When wurtzite InP (P63mc) is calculated with DFT (r2SCAN), the volume per atom is 26 A^3/atom. In experiments on InP (F-43m), the volume is 25.03 Å³/atom (diffraction).
When monoclinic Ag2 Ga2 S1 Te3 (C2, monoclinic) is calculated with DFT (r2SCAN), the volume per atom is 28 A^3/atom.
We ran DFT (r2SCAN) on rhombohedral Al3 Dy1 (R3̄m, rhombohedral) and found that its volume per atom is 19 A^3/atom.
When Ta3CoAl2C (Fd-3m) is calculated with DFT (r2SCAN), the volume per atom is 14 A^3/atom.
We ran DFT (r2SCAN) on CuScSeS (C2/m) and found that its volume per atom is 20 A^3/atom.
We ran r2SCAN+rVV10 on orthorhombic strontium indium oxide (Pnma, orthorhombic) and found that its volume per atom is 13 A^3/atom. Measurements on it find a volume of 13.10 Å³/atom (diffraction).
We ran revTPSS on γ′-Ni3Al (Pm-3m) and found that its volume per atom is 11 A^3/atom.
When triclinic Ni6 Pt5 (P1, triclinic) is calculated with DFT (r2SCAN), the volume per atom is 13 A^3/atom.